DFT results

At the GGA-PBEsol level, Au2MnSiS3Te (Cm) shows a volumetric mass density of 6.702 g/cm3, an avg. NN distance r<sub>NN</sub> of 2.293 angstrom, a lattice parameter along the a axis of 8.042 angstrom, a unit-cell edge length b of 7.919 angstrom, a cell length c of 6.755 angstrom and a conventional-cell β of 126.2 °.

At the GGA-PBEsol level, Re<sub>4</sub>Fe<sub>2</sub>PtNi<sub>3</sub> (No. 99) shows a volumetric mass density of 16.15 g/cm3, an avg. NN distance r<sub>NN</sub> of 2.536 angstrom, a lattice parameter along the a axis of 3.067 angstrom, a cell length c of 13.41 angstrom and an average distance from the Re site to its first coordination shell of 2.686 angstrom.

According to GGA-PBEsol, Au<sub>9</sub>Li (No. 47) has a volumetric mass density of 17.71 g/cm3, an avg. NN distance r<sub>NN</sub> of 2.829 angstrom, a lattice parameter along the a axis of 2.882 angstrom, a unit-cell edge length b of 3.968 angstrom, a cell length c of 14.59 angstrom and an average distance from the Au site to its 12 nearest neighbors of 2.874 angstrom.

At the GGA-PBEsol level, ScRu<sub>2</sub>Co (No. 123) shows a volumetric mass density of 9.254 g/cm3, an avg. NN distance r<sub>NN</sub> of 2.670 angstrom, a lattice parameter along the a axis of 3.777 angstrom, a cell length c of 3.850 angstrom and an average distance from the Ru site to its 12 nearest neighbors of 2.688 angstrom.

According to r²SCAN, RhFe<sub>7</sub> (No. 225) has a volumetric mass density of 8.172 g/cm3, an avg. NN distance r<sub>NN</sub> of 2.608 angstrom, a lattice parameter along the a axis of 7.377 angstrom and an average distance from the Fe site to its 12 nearest neighbors of 2.608 angstrom.

According to GGA-PBEsol, Ti<sub>2</sub>CoN<sub>2</sub> (No. 139) has a volumetric mass density of 6.236 g/cm3, an avg. NN distance r<sub>NN</sub> of 1.951 angstrom, a lattice parameter along the a axis of 2.928 angstrom, a cell length c of 11.35 angstrom and an average distance from the Ti site to its 5 nearest neighbors of 2.076 angstrom.

According to GGA-PBEsol, NbAu6Zn (P4/mmm) has a volumetric mass density of 16.51 g/cm3, an avg. NN distance r<sub>NN</sub> of 2.786 angstrom and an average distance from the Nb site to its 12 nearest neighbors of 2.967 angstrom.

At the GGA-PBEsol level, Ba<sub>4</sub>PbO<sub>5</sub> (No. 79) shows a volumetric mass density of 6.835 g/cm3, an avg. NN distance r<sub>NN</sub> of 2.582 angstrom, a lattice parameter along the a axis of 8.556 angstrom, a cell length c of 5.553 angstrom and an average distance from the Ba site to its 6 nearest neighbors of 2.738 angstrom.

At the r²SCAN level, Sr<sub>6</sub>Ga<sub>2</sub>O (No. 225) shows a volumetric mass density of 3.917 g/cm3, an avg. NN distance r<sub>NN</sub> of 2.804 angstrom, a lattice parameter along the a axis of 10.49 angstrom and an average distance from the Ga site to its 12 nearest neighbors of 3.710 angstrom.

According to r²SCAN, Mg<sub>2</sub>HgO<sub>3</sub> (No. 10) has a volumetric mass density of 7.269 g/cm3, an avg. NN distance r<sub>NN</sub> of 2.191 angstrom, a lattice parameter along the a axis of 5.509 angstrom, a unit-cell edge length b of 3.150 angstrom, a cell length c of 7.826 angstrom and a conventional-cell β of 90.25 °.

At the GGA-PBEsol level, GdI3O9 (P21/c) shows a volumetric mass density of 6.029 g/cm3, an avg. NN distance r<sub>NN</sub> of 1.882 angstrom, a lattice parameter along the a axis of 8.695 angstrom, a unit-cell edge length b of 5.805 angstrom, a cell length c of 16.40 angstrom and a conventional-cell β of 114.8 °. Experiment gives it a density of 5.7 g/cm³ (single crystal) and a = 7.136 Å (297 K, X-ray diffraction, on the paper's own axes).

According to r²SCAN+D3(BJ), tin(IV) sulfide (No. 187) has a volumetric mass density of 3.964 g/cm3, an avg. NN distance r<sub>NN</sub> of 2.608 angstrom, a lattice parameter along the a axis of 3.566 angstrom, a cell length c of 6.956 angstrom and an average distance from the Sn site to its 6 nearest neighbors of 2.608 angstrom. When SnS2 (α) is measured, the density is 4.5 g/cm³.

According to GGA-PBEsol, Au<sub>5</sub>Ge (No. 12) has a volumetric mass density of 16.92 g/cm3, an avg. NN distance r<sub>NN</sub> of 2.832 angstrom, a lattice parameter along the a axis of 4.901 angstrom, a unit-cell edge length b of 8.583 angstrom, a cell length c of 4.935 angstrom and a conventional-cell β of 91.10 °.

According to HSE06+D3, C12H8AuN5O3 (#5) has a volumetric mass density of 2.285 g/cm3, an avg. NN distance r<sub>NN</sub> of 1.187 angstrom, a lattice parameter along the a axis of 26.09 angstrom, a unit-cell edge length b of 7.030 angstrom, a cell length c of 3.715 angstrom and a conventional-cell β of 94.67 °.

According to GGA-PBEsol, CsHTe (No. 11) (under 2 GPa) has a volumetric mass density of 4.980 g/cm3, an avg. NN distance r<sub>NN</sub> of 2.089 angstrom, a shortest H nearest-neighbour distance of 1.680 angstrom, a maximum first-shell H–neighbour separation r<sub>max</sub> of 1.680 angstrom and a volumetric strain of -21.85 %.

According to r²SCAN, Fe5Pb (Cmmm) has a volumetric mass density of 9.657 g/cm3, an avg. NN distance r<sub>NN</sub> of 2.526 angstrom, a lattice parameter along the a axis of 4.178 angstrom, a unit-cell edge length b of 12.13 angstrom, a cell length c of 3.300 angstrom and an average distance from the Pb site to its 14 nearest neighbors of 2.849 angstrom.